DFT results

formula & space group & case & observed & functional & remark & result \\
\hline
InZr$_2$TiN$_5$ & No. 36 & - & - & r2SCAN & - & volume 11.8 A^3/atom \\
TlSnO$_3$ & No. 148 & - & - & r²SCAN+rVV10 & - & D$_{calc}$ 8.40 g/cm^3; decomposition energy ΔE$_d$ (compound minus competing phases) 149 meV atom⁻¹; energy of cohesion 4.22 eV per atom; N(E$_F$) 0.40 per eV per atom \\
monoclinic molybdenum(IV) oxide & No. 14 & - & - & r2SCAN & - & bulk elastic modulus 279 GPa \\
K3CoTa4Si2O17 & C2/m & - & - & the RPA on the volume (on r²SCAN's orbitals) & - & V$_0$ (RPA) 11.08 A^3/atom \\
Mo$_3$C$_2$H & No. 187 & - & - & r2SCAN & - & bulk elastic modulus 324 GPa \\
Cu$_3$Pd(P$_2$O$_7$)$_2$ & No. 1 & - & - & r²SCAN+rVV10 & - & D$_{calc}$ 4.30 g/cm^3; decomposition energy ΔE$_d$ (compound minus competing phases) 21 meV atom⁻¹; energy of cohesion 5.01 eV per atom \\
Mn$_5$Co$_2$Al & No. 31 & - & - & r2SCAN & - & volume 13.0 A^3/atom \\
TiNi$_5$Ge & No. 194 & - & - & r2SCAN & - & D$_{calc}$ 8.32 g/cm^3; decomposition energy ΔE$_d$ (compound minus competing phases) 193 meV atom⁻¹; energy of cohesion 4.74 eV per atom; N(E$_F$) 0.83 per eV per atom \\
Zr$_3$Pt$_4$Sb$_4$ & No. 121 & - & - & HSE06 with spin-orbit coupling & - & calculated bandgap 1.31 eV \\
PbMnZrO$_5$ & No. 137 & - & - & r²SCAN+U+rVV10 & - & volume 12.0 A^3/atom \\
SrMg$_5$Ge$_3$ & No. 194 & - & - & r2SCAN & - & net magnetic moment μ 0.00 Bohr magnetons per atom \\
CaPt$_3$P$_2$F$_2$ & No. 7 & - & - & r2SCAN & the magnetic order is undecided & max. atomic moment 0.07 μB; saturation magnetization 0.01 T; abs(P(E$_F$)) 0.00 %; ferromagnetic stabilization energy relative to the lowest competing magnetic order 0.0 meV per magnetic atom \\
Ag2HgIn & Pmmn & - & - & r²SCAN+rVV10 & - & D$_{calc}$ 11.42 g/cm^3; energy of cohesion 2.45 eV per atom; N(E$_F$) 0.25 per eV per atom \\
MnCoSi & P-62m & (20-21) surface & - & r2SCAN & - & surface energy γ 1.92 J m-2 \\
SrLaCuN2 & P4/nmm & - & - & r2SCAN & - & calculated bandgap 0.00 eV \\
Co$_6$Ir & No. 15 & - & - & r2SCAN & - & E$_{form}$ 0.02 eV per atom \\
SrMo$_2$O$_6$ & No. 148 & - & - & r2SCAN & - & volume 15.3 A^3/atom \\
V$_2$Mn$_3$Al & No. 164 & - & - & r2SCAN & - & max. atomic moment 3.02 μB; saturation magnetization 0.59 T; abs(P(E$_F$)) 57 % \\
Mg3PN & Pm-3m & - & - & HSE06 & - & calculated bandgap 2.50 eV \\
Bi$_3$NbO$_5$ & No. 29 & - & - & r²SCAN+rVV10 & - & net magnetic moment μ 0.00 Bohr magnetons per atom \\
GaPO$_4$ (gallium orthophosphate) & No. 63 & spin polarisation off & GaPO4 (P3121): volume = 12.74 Å³/atom (293 K, diffraction) & r2SCAN & - & volume 11.0 A^3/atom \\
CaSi2O5 & Pbam & - & - & TASK & - & calculated difference between the minimum direct gap and the fundamental gap with the TASK functional 0.01 eV \\
Ti$_4$B$_2$N & No. 31 & - & - & r2SCAN & - & bulk elastic modulus 207 GPa \\
Sr$_2$PbSn & No. 38 & - & - & r2SCAN & - & shear elastic modulus 21 GPa; modulus of elasticity in tension 53 GPa \\
Na$_6$Mn$_2$GaO$_3$F$_7$ & No. 156 & - & - & r²SCAN+U & - & shear elastic modulus 22 GPa; modulus of elasticity in tension 60 GPa \\
MgNpTiO$_6$ & No. 2 & - & - & r2SCAN & - & D$_{calc}$ 6.39 g/cm^3; energy of cohesion 6.21 eV per atom \\
Ag4MnO3S & P1 & - & - & r²SCAN+rVV10 & - & max. atomic moment 4.22 μB; saturation magnetization 0.00 T; abs(P(E$_F$)) 3 %; ferromagnetic stabilization energy relative to the lowest competing magnetic order -28 meV per magnetic atom \\
Cr$_2$PoTe$_2$ & No. 15 & - & - & r2SCAN & - & bulk elastic modulus 43 GPa \\
MgIn$_2$GeO$_6$ & No. 146 & - & - & r²SCAN+U & - & volume 11.2 A^3/atom \\
MnScO$_3$ & No. 9 & - & - & r2SCAN & - & volume 10.9 A^3/atom \\
Sb2SiSe5 & P21/c & - & - & r²SCAN+rVV10 & - & volume 28.0 A^3/atom \\
CuSiO3 & Pnma & - & - & r2SCAN & - & maximal altermagnetic spin-splitting energy 0.11 eV; mean altermagnetic band splitting 0.015 eV; energy of the lowest non-altermagnetic order relative to the lowest altermagnetic order 2.4 meV per magnetic atom \\